trigonal PbCdSSe in P3m1, no. 156 was studied in PET-MAD-S 1.6 (machine-learned potential), where its energy of formation equals -0.61 eV/atom. tetragonal ordered CsCl₀.₅Br₀.₅ in P4/mmm, no. 123 was studied in PBEsol, where its lowest optical phonon at the zone centre (negative if imaginary) equals 38.86 cm⁻¹. Within r2SCAN, tetragonal CaHfNi₂C₂ in P4̄m2, no. 115 (remark: doubtful: it includes the strain energy of another functional's geometry) is found to have an energy of formation of -0.36 eV/atom. CoFePd3Ni3 in P-4m2 was studied in SevenNet-l3i5 (machine-learned potential), where its bulk modulus equals 128 GPa. orthorhombic ordered MoSe₀.₅Te₁.₅ in Imm2, no. 44 (biaxial ε_∥ = +1%, (010) plane) was studied in LDA, where its computed band gap equals 0.60 eV. monoclinic TaNbO₅ in Cm, no. 8 (+4.5% shear, axes [100] and [010]) was studied in r2SCAN, where its energy relative to the unstrained cell equals 2.096 meV/atom and its shear stress equals 1.063 GPa. tetragonal KInSe₂ in P4̄m2, no. 115 was studied in WC, where its computed smallest direct gap equals 0.964 eV. In experiments on KInSe2 (C2/c), the optical gap is 2.71 eV (at an unstated temperature, from a Tauc plot of absorption, on a film). Within PBE, tetragonal YPt₂Ga₂ in I4/mmm, no. 139 (biaxial ε_∥ = -4.5%, (110) plane) is found to have a strain normal to the (110) plane of 11.06 %. Within HSE06, rhombohedral bismuth ferrite in R3c, no. 161 (nonmagnetic calculation) is found to have a computed band gap of 0.00 eV. Within r2SCAN+rVV10, trigonal Mo₃NbS₄Se₄ in P3m1, no. 156 is found to have a density of states within about 0.4 eV of the Fermi level of 0.186 states/eV per atom. Within r2SCAN, Cu2CdSnO4 in C2/m (-1.5% biaxial strain in the (001) plane) is found to have a volume of 13.8 Å³/atom. orthorhombic AgCoCrO₄ in Imma, no. 74 was studied in PBE+U, where its lattice constant a equals 5.948 Å, its lattice constant b equals 6.444 Å and its lattice constant c equals 8.599 Å. orthorhombic Si₇C in Amm2, no. 38 (biaxial ε_∥ = -2.4%, (001) plane) was studied in PBE, where its density of states within about 0.2 eV of the Fermi level equals 0.094 states/eV per atom, its energy relative to the unstrained cell equals 12.09 meV/atom and its mean in-plane stress, positive in tension equals -4.616 GPa. Cu3Ti-type Cu₃Sn (-3% strain applied along the [001] axis) was studied in PBEsol, where its lattice constant a equals 4.310 Å, its lattice constant b equals 5.516 Å, its lattice constant c equals 4.639 Å, its density equals 9.314 g/cm³, its mean distance to the nearest neighbour equals 2.597 Å and its shortest distance from Sn to its first shell of neighbours equals 2.682 Å. Experiment gives Cu3Sn (Pmmn) a = 4.32, b = 5.49, c = 4.74 Å (diffraction, on the paper's own axes). Experiment gives unstrained Cu3Sn (orthorhombic Cu3Ti type, Pmmn) a density of 8.9 g/cm³. monoclinic Mg₃Hg₅Se₂Te₆ in Cm, no. 8 (same cell size and shape as Mg₃Cd₅Se₂Te₆) was studied in LDA, where its mean distance to the nearest neighbour equals 2.710 Å and its mean distance from the Hg site to its 4 nearest neighbours equals 2.733 Å. TaSi4C5 in P3m1 was studied in PET-OMat-S (machine-learned potential), where its energy of formation equals -0.11 eV/atom. Within PBEsol, a sheet of BiSbSe₃ (in-plane strain: -2%, biaxial) is found to have a lowest optical phonon at the zone centre (negative if imaginary) of 47.00 cm⁻¹. Within r2SCAN, rhombohedral Zr₂Ti₂CN₃ in R3̄m, no. 166 (biaxially strained by +1.5% in the (0001) plane, cell otherwise fixed) is found to have a density of states within about 0.2 eV of the Fermi level of 0.345 states/eV per atom, an energy relative to the unstrained cell of 8.611 meV/atom and a mean in-plane stress, positive in tension of 8.474 GPa. orthorhombic WMnCo₂P₂ in Pmn2₁, no. 31 was studied in PBEsol, where its net moment equals 0.52 μB/atom. orthorhombic Ca₂SnTiO₆ in Pmm2, no. 25 was studied in SevenNet-l3i5 (machine-learned potential) (remark: without LO-TO splitting), where its top optical phonon equals 751 cm-1. Within PET-OMat-S (machine-learned potential), Ba2ZrTiO6 in P4/mmm is found to have a volume of 14.2 Å³/atom. Within PBE+D3(BJ), trigonal VSnS₄ in P3m1, no. 156 is found to have a volume of 19.9 Å³/atom. tetragonal ordered In₀.₅Sc₀.₅N in P4̄m2, no. 115 was studied in PBEsol (remark: without LO-TO splitting), where its top optical phonon equals 589 cm-1. Within vdW-DF, hexagonal NaAuTe in P6₃/mmc, no. 194 (-1% strain applied along the [0001] axis) is found to have a volume of 28.0 Å³/atom. Experiment gives unstrained NaAuTe (P63/mmc) a volume of 25.54 Å³/atom (diffraction).